DFT results

cadmium telluride, -1.2% biaxial strain parallel to (001) by PBE+D3(BJ) => strain-induced change in total energy 1.232 meV per atom, half-trace of the in-plane stress tensor (compression negative) -0.471 GPa
WMoP2I2 (space group P-6m2) by r2SCAN+rVV10 (remark: doubtful: it includes the strain energy of another functional's geometry) => ΔH_f 0.25 eV per atom
Bi5SbTe9, 2D sheet by LDA => electron affinity 4.66 eV
SrPd2Si2 (strontium palladium silicide) (space group I4/mmm) by r2SCAN => density ρ 6.386 g cm⁻³, average nearest-neighbor distance 2.644 Å, unit cell dimension a 4.309 Å, unit cell dimension c 9.991 Å, mean distance d_avg of the 5 nearest atoms from the Si site 2.492 Å; vs measured: a = 4.31 Å
B2CoNi (space group P4/mmm) by MACE-MPA-0 (machine-learned potential) (remark: without LO-TO splitting) => highest-frequency Γ mode without LO–TO splitting 490 cm-1
TaNb3VN5 (tantalum niobium vanadium nitride) (space group Cm), -2.4% biaxial strain parallel to (001) by PET-OMat-S (machine-learned potential) => cell volume per atom 10.3 A^3/atom
ordered Sn0.25Ge0.75 (space group P6_3mc) by PBE0 => computed band-gap energy 0.00 eV
AlB2-type scandium diboride, under an applied pressure of 12 GPa by PBEsol => electronic density of states near the Fermi level (within about 0.2 eV) 0.296 states/eV per atom, mean carrier speed at the Fermi energy 6.203 10⁵ m/s
Bi2Te3, sheet, +1% biaxial strain in its plane by PBEsol => strain-induced change in total energy 1.146 meV per atom, average in-plane stress σ_2D (+ tensile, − compressive) 0.688 N/m
TaTi3Si2Ge2 (space group Pmmm) by BLYP => electronic density of states near the Fermi level (within about 0.2 eV) 0.619 states/eV per atom
InPS4 (space group I-4) by r2SCAN => ΔH_f -0.51 eV per atom
Cr2WMoN4 (chromium tungsten molybdenum nitride) (space group Pmm2) by PBE => magnetic moment per atom 0.33 Bohr magnetons per atom